Computed values

## In2Ga3Al3As8 (P3m1), P3m1 order with 30% unlike pairs
HSE06 hybrid DFT results
V/N: 24.2 Å³/atom

## carbon dioxide-III (Cmce)
DFT-LDA results
reciprocal of the direction-averaged inverse hole effective mass: 2.198 m_e

## Ta-Rh-Pt-Zn compound TaRhPtZn (I4̄m2)
RPA@r2SCAN results
formation energy: -0.64 eV/atom

## Ta (Fm-3m)
EAM (force field) results
V/N: 18.3 Å³/atom
expt.: Ta (P-421m): volume = 18.41 Å³/atom (diffraction)

## Y-Ru-Al-Sn compound YRu₃AlSn (P6̄m2)
HSEsol results
calculated band-gap energy: 0.00 eV

## CaSbO₃ (R3̄), on the lattice of CaBiO3
HLE17 results
remark: doubtful
reciprocal of the direction-averaged inverse hole effective mass: 1.825 m_e

## K₂SrZn₂Se₃S (P1), P1 order with 44% unlike pairs
r2SCANh results
calculated band-gap energy: 2.74 eV

## Pt2Ni2AgRu3 (Pmm2)
SG4 results
density of states within about 0.4 eV of the Fermi energy: 1.240 states/eV per atom